{"compound": "LiLuF4", "space_group": "I41/a", "method": "BLYP", "isotropic shear modulus [GPa]": 34.7, "isotropic Young's modulus [GPa]": 90.8, "isotropic Poisson's ratio": 0.309, "elastic constant C11 [GPa]": 123, "elastic constant C12 [GPa]": 48.0, "elastic constant C13 [GPa]": 56.1}
{"compound": "otavite (cadmium(II) carbonate)", "space_group": "R-3c", "method": "r2SCAN+D4", "isotropic shear modulus [GPa]": 36.4, "isotropic Young's modulus [GPa]": 98.4, "isotropic Poisson's ratio": 0.350, "elastic constant C11 [GPa]": 198, "elastic constant C12 [GPa]": 104, "elastic constant C13 [GPa]": 84.2}
{"compound": "SmAlO3", "space_group": "Pnma", "measured": "shear modulus 123 GPa (perovskite, isotropic aggregate)", "method": "r2SCAN", "isotropic shear modulus [GPa]": 126, "isotropic Young's modulus [GPa]": 312, "isotropic Poisson's ratio": 0.241, "elastic constant C11 [GPa]": 322, "elastic constant C12 [GPa]": 108, "elastic constant C13 [GPa]": 114}
{"compound": "PbAlO(BO3)", "space_group": "Pnma", "method": "MS2", "isotropic shear modulus [GPa]": 51.5, "isotropic Young's modulus [GPa]": 129, "isotropic Poisson's ratio": 0.248, "elastic constant C11 [GPa]": 85.2, "elastic constant C12 [GPa]": 37.1, "elastic constant C13 [GPa]": 84.5}
{"compound": "alpha-elemental thallium", "measured": "shear modulus 5.3 GPa (single crystal, Hill average of measured single-crystal constants), Young's modulus 7.85 GPa (hcp), Poisson's ratio 0.45 (α-Tl, hcp), C11 40.83 GPa (alpha, hcp, single crystal, 295 K, adiabatic), C12 35.4 GPa (single crystal, 300 K, ultrasonic pulse-echo), C13 29 GPa (single crystal, 300 K, ultrasonic pulse-echo)", "method": "r2SCANh", "isotropic shear modulus [GPa]": 8.41, "isotropic Young's modulus [GPa]": 23.3, "isotropic Poisson's ratio": 0.385, "elastic constant C11 [GPa]": 41.2, "elastic constant C12 [GPa]": 29.4, "elastic constant C13 [GPa]": 26.2}
{"compound": "Pb", "space_group": "Fm-3m", "measured": "shear modulus 5.59 GPa (fcc), Young's modulus 16 GPa (fcc, 298 K), Poisson's ratio 0.44 (fcc, 298 K), C11 47.6 GPa (single crystal, 298 K), C12 42.3 GPa (single crystal)", "method": "LAK", "isotropic shear modulus [GPa]": 9.22, "isotropic Young's modulus [GPa]": 25.2, "isotropic Poisson's ratio": 0.368, "elastic constant C11 [GPa]": 39.0, "elastic constant C12 [GPa]": 28.4, "elastic constant C13 [GPa]": 28.4}
{"compound": "α-Mg3Bi2", "space_group": "P-3m1", "measured": "shear modulus 13.4 GPa (resonant ultrasound spectroscopy), Young's modulus 36 GPa (by resonant ultrasound spectroscopy)", "method": "BEEF-vdW", "isotropic shear modulus [GPa]": 14.7, "isotropic Young's modulus [GPa]": 38.6, "isotropic Poisson's ratio": 0.310, "elastic constant C11 [GPa]": 58.9, "elastic constant C12 [GPa]": 27.3, "elastic constant C13 [GPa]": 17.3}
{"compound": "palmierite-type tristrontium phosphate", "method": "revPBE", "isotropic shear modulus [GPa]": 27.8, "isotropic Young's modulus [GPa]": 73.3, "isotropic Poisson's ratio": 0.320, "elastic constant C11 [GPa]": 115, "elastic constant C12 [GPa]": 56.5, "elastic constant C13 [GPa]": 34.6}
{"compound": "GaP (gallium monophosphide)", "measured": "shear modulus 56.5 GPa, Young's modulus 142 GPa, Poisson's ratio 0.31 (single crystal), C11 141 GPa, C12 62.53 GPa (single crystal, 300 K)", "method": "r2SCAN+D4", "isotropic shear modulus [GPa]": 58.5, "isotropic Young's modulus [GPa]": 144, "isotropic Poisson's ratio": 0.234, "elastic constant C11 [GPa]": 145, "elastic constant C12 [GPa]": 63.0, "elastic constant C13 [GPa]": 63.0}
{"compound": "LaRu4Sb12", "space_group": "Im-3", "measured": "C11 167.6 GPa (single crystal, 77 K, ultrasound)", "method": "LAK", "isotropic shear modulus [GPa]": 51.4, "isotropic Young's modulus [GPa]": 129, "isotropic Poisson's ratio": 0.257, "elastic constant C11 [GPa]": 182, "elastic constant C12 [GPa]": 42.5, "elastic constant C13 [GPa]": 42.5}
{"compound": "wolframite InTaO4", "space_group": "P2/c", "method": "rVV10", "isotropic shear modulus [GPa]": 67.7, "isotropic Young's modulus [GPa]": 179, "isotropic Poisson's ratio": 0.323, "elastic constant C11 [GPa]": 238, "elastic constant C12 [GPa]": 141, "elastic constant C13 [GPa]": 138}
{"compound": "zinc-blende aluminum monophosphide", "space_group": "F-43m", "method": "rVV10", "isotropic shear modulus [GPa]": 48.1, "isotropic Young's modulus [GPa]": 121, "isotropic Poisson's ratio": 0.253, "elastic constant C11 [GPa]": 125, "elastic constant C12 [GPa]": 59.6, "elastic constant C13 [GPa]": 59.6}
{"compound": "zircon (ZrSiO4)", "measured": "shear modulus 109 GPa (zircon, single crystal, 298 K, isotropic average, nonmetamict), Young's modulus 195 GPa (zircon, ceramic, 298 K, monolithic, average of four samples, flexure load-deflection), Poisson's ratio 0.25 (zircon, 298 K), C11 423.7 GPa (zircon, single crystal, set iii of three), C12 70.3 GPa (zircon, single crystal, set iii of three), C13 154.2 GPa (zircon, single crystal, set ii of three)", "method": "rev-vdW-DF2", "isotropic shear modulus [GPa]": 101, "isotropic Young's modulus [GPa]": 262, "isotropic Poisson's ratio": 0.297, "elastic constant C11 [GPa]": 400, "elastic constant C12 [GPa]": 64.1, "elastic constant C13 [GPa]": 145}
{"compound": "AlB2-type titanium diboride", "measured": "shear modulus 262.6 GPa (single crystal, 300 K, rectangular parallelepiped resonance), Young's modulus 540 GPa (C32 hexagonal), Poisson's ratio 0.11 (AlB2 type), C11 660 GPa (single crystal, dynamic resonance), C12 48.98 GPa (single crystal, 300 K), C13 95.25 GPa (single crystal, 300 K)", "method": "MS2", "isotropic shear modulus [GPa]": 277, "isotropic Young's modulus [GPa]": 616, "isotropic Poisson's ratio": 0.113, "elastic constant C11 [GPa]": 700, "elastic constant C12 [GPa]": 67.1, "elastic constant C13 [GPa]": 104}
{"compound": "cubic Laves phase ZrMo2", "measured": "shear modulus 66.1 GPa (C15 Laves, polycrystal, corrected for porosity, sample contains 5% Mo, pulse-echo ultrasound)", "method": "HSEsol", "isotropic shear modulus [GPa]": 69.9, "isotropic Young's modulus [GPa]": 189, "isotropic Poisson's ratio": 0.355, "elastic constant C11 [GPa]": 297, "elastic constant C12 [GPa]": 177, "elastic constant C13 [GPa]": 177}
{"compound": "skutterudite iridium triarsenide", "method": "vdW-DF-cx", "isotropic shear modulus [GPa]": 88.9, "isotropic Young's modulus [GPa]": 220, "isotropic Poisson's ratio": 0.239, "elastic constant C11 [GPa]": 272, "elastic constant C12 [GPa]": 75.3, "elastic constant C13 [GPa]": 75.3}